Q: What does HSE06 give for monoclinic NbBaNaSe<sub>4</sub> (P2<sub>1</sub>/m)?
A: The calculated min. direct gap is 2.26 eV and the calculated band-gap energy (incl. SOC) is 2.20 eV.

Task: estimate the HSE06 result for anatase-type ZrO<sub>2</sub> (I4<sub>1</sub>/amd).
Answer: calculated min. direct gap 5.78 eV and calculated band-gap energy (incl. SOC) 5.55 eV
In experiments on ZrO2 (monoclinic, P21/c), the smallest direct gap is 5.3 eV (electron energy loss spectroscopy). In experiments on ZrO2 (phase not stated), the band gap is 5.8 eV (gate oxide).

Q: What does HSE06 give for rhombohedral PaSc<sub>3</sub>Cs<sub>3</sub>Se<sub>8</sub> (R-3m)?
A: The calculated min. direct gap is 1.64 eV.

Q: What does HSE06 give for tetragonal Mg<sub>2</sub>NaKSb<sub>2</sub> (P4mm)?
A: The calculated min. direct gap is 1.66 eV, the calculated band-gap energy (incl. SOC) is 1.43 eV and the calculated minimum direct band gap with spin-orbit coupling is 1.45 eV.

Q: What does r²SCAN give for cubic MnZn<sub>3</sub>S<sub>4</sub> (P-43m)?
A: The calculated min. direct gap is 2.40 eV.

Q: What does HSE06 give for tetragonal Cu<sub>3</sub>Sr<sub>2</sub>O<sub>2</sub>Se<sub>2</sub> (I4/mmm)?
A: The calculated min. direct gap is 1.43 eV.

Task: estimate the HSE06 result for triclinic V<sub>6</sub>Fe<sub>4</sub>Ca<sub>3</sub>O<sub>24</sub> (P-1).
Answer: calculated min. direct gap 3.76 eV

Q: What does HSE06 give for K3HCl2 (P-3m1)?
A: The calculated min. direct gap is 5.42 eV and the calculated band-gap energy (incl. SOC) is 4.81 eV.

Task: estimate the HSE06 result for orthorhombic MnK<sub>2</sub>O<sub>4</sub> (Pnma).
Answer: calculated min. direct gap 1.83 eV

Task: estimate the r2SCAN+U result for K3LiPu2O9 (P-3m1).
Answer: calculated min. direct gap 1.67 eV and calculated band-gap energy (incl. SOC) 1.26 eV

Q: What does HSE06 give for CaFe2O4-type In<sub>2</sub>SrO<sub>4</sub>?
A: The calculated min. direct gap is 3.52 eV and the calculated band-gap energy (incl. SOC) is 3.46 eV.
As measured, it has a band gap of 3.6 eV (tunnel structure) and a band gap of 3.8 eV (orthorhombic, powder, UV-vis diffuse reflectance).

Task: estimate the HSE06 result for Rb3Bi3UTe8 (R-3m).
Answer: calculated min. direct gap 2.00 eV

Q: What does HSE06 give for trigonal ZrTlLiCl<sub>6</sub> (P-31c)?
A: The calculated min. direct gap is 3.96 eV, the calculated band-gap energy (incl. SOC) is 3.71 eV and the calculated minimum direct band gap with spin-orbit coupling is 3.88 eV.

Q: What does HSE06 give for tetragonal GdCeO<sub>2</sub>I<sub>2</sub> (P4mm)?
A: The calculated min. direct gap is 3.60 eV.

Q: What does r2SCAN+U give for NaFe(TeO3)2 (Pbca)?
A: The calculated min. direct gap is 2.51 eV and the calculated band-gap energy (incl. SOC) is 2.46 eV.

Task: estimate the r2SCAN+rVV10 result for Rb3CuCl4 (Pmn21).
Answer: calculated min. direct gap 2.79 eV